DFT results

| Compound | Space group | Method | Volume [Å³/atom] | measured |
|---|---|---|---|---|
| La3Cu3As4 | I-43d | r2SCAN | 21.0 | - |
| monoclinic KBa$_{2}$TeO$_{6}$ | P2$_{1}$/c, monoclinic | r2SCAN | 16.9 | - |
| monoclinic Na$_{2}$Pb$_{2}$OsO$_{6}$ | C2/m, monoclinic | r2SCAN | 15.8 | - |
| Sc5Co2Ir | I4/mcm | r2SCAN | 18.4 | - |
| Ag2Ga | Cmcm | r2SCAN | 16.9 | - |
| hexagonal Ba$_{3}$Ga$_{2}$ | P6$_{3}$/m, hexagonal | r2SCAN | 39.7 | - |
| orthorhombic Cr$_{2}$RhIr$_{5}$ | Amm2, orthorhombic | r2SCAN | 13.6 | - |
| tetragonal Mn$_{4}$Rh$_{4}$Pt$_{5}$ | I4/m, tetragonal | r2SCAN | 14.4 | - |
| BaCuCrF7 | Cc | r2SCAN+U | 13.0 | - |
| orthorhombic SrPd$_{2}$In$_{2}$ | Pnma, orthorhombic | r2SCAN | 23.3 | - |
| Hf3Pd2Pt | P21/m | r2SCAN | 18.5 | - |
| orthorhombic C$_{4}$H$_{11}$NO$_{4}$ | Pca2$_{1}$, orthorhombic | r2SCAN+rVV10 | 7.8 | volume 8.47 Å³/atom (298 K, diffraction) |